DFT results

Compound  Space group  System  Theory  Calculated band gap Eg [eV]  observed
Pt-Ag-Zn compound Pt5AgZn6  Cmmm  (010) surface plane, 18.0-Å-thick slab  vdW-DF2  0.0  -
silver copper tin selenide (Ag2CuSnSe4)  I-4  -  HSE  0.0  -
Zr4N5  I4/m  (100) surface, 10.8 Å film  HSE  0.0  -
Ti-Ir-Ni-Ga compound Ti3Ir2NiGa3  P-62m  (10-10) surface plane, 12.3-Å-thick slab  r²SCAN  0.0  -
GaAl3In6P4As6  Pm  -  SCAN  0.7  -
ZnSr2PAs  -  thin (100)-oriented layer, ~14 Å thick, indexed on the ordered crystal's axes, outermost P replaced by N  HSE  1.1  -
hafnium zirconium titanium selenide (HfZrTiSe6)  Cm  -  HSE06+D3(BJ)  0.7  -
rubidium strontium antimonide (RbSrSb)  P4/nmm  (100) surface plane, 8.4-Å-thick slab  LDA  0.5  -
NiCo2Pt  P3m1  -  r²SCAN  0.0  -
cadmium mercury sulfide (Cd5Hg7S12)  Pm  -  MS0  0.4  -
Hf-Ti-Bi compound Hf3TiBi4  Pmmn  two-dimensional (2D) nanosheet, number of layers: 1  r²SCAN+SOC  0.0  -
Sc4ZnC2Bi  P-6m2  -  r²SCAN  0.0  -
cadmium zinc selenide (Cd2ZnSe3)  P3m1  (11-20) surface plane, 8.4-Å-thick slab  HSE  2.4  bulk Cd2ZnSe3 (alloy, P63mc): band gap 1.99 eV (295 K, photoluminescence)
AlIn3N2P2  Pm  -  optB88-vdW  0.0  -
Ag2SrGeS4  I222  -  HSE  1.5  Ag2SrGeS4 (tetragonal): band gap 1.73 eV
lutetium iron germanide (LuFe4Ge2)  P4_2/mnm  -  PBEsol+DMFT  0.0  -
Mn-Sn compound MnSn  P6/mmm  -  HSE  0.0  -
Ra2SrPtO6  Fm-3m  (110) surface, 12.1 Å film  GGA-PBEsol  0.0  -
Au2Cu  -  (001) film, about 11 Å thick, with Ag for the outermost Au  HISS  0.0  -
(110)-oriented BiAg2SbSe4 surface  Imma  11.4-Å-thick slab  HSE12s  1.3  -
lithium tin fluoride (Li2SnF6)  P321  -  evGW0@PBEsol  10.5  -
A-type Y2O3  P-3m1  -  HISS  6.6  Y2O3 (cubic, Ia-3): band gap 5.6 eV
Al  -  thin (10-11)-oriented layer, around 11 angstroms thick, outermost aluminum swapped out for copper  HSE  0.0  -
scandium nickel silicide (Sc2Ni6Si)  -  thin (0001)-oriented layer, approximately 11 Å thick, indexed in the unit cell of the ordered structure  HISS  0.0  -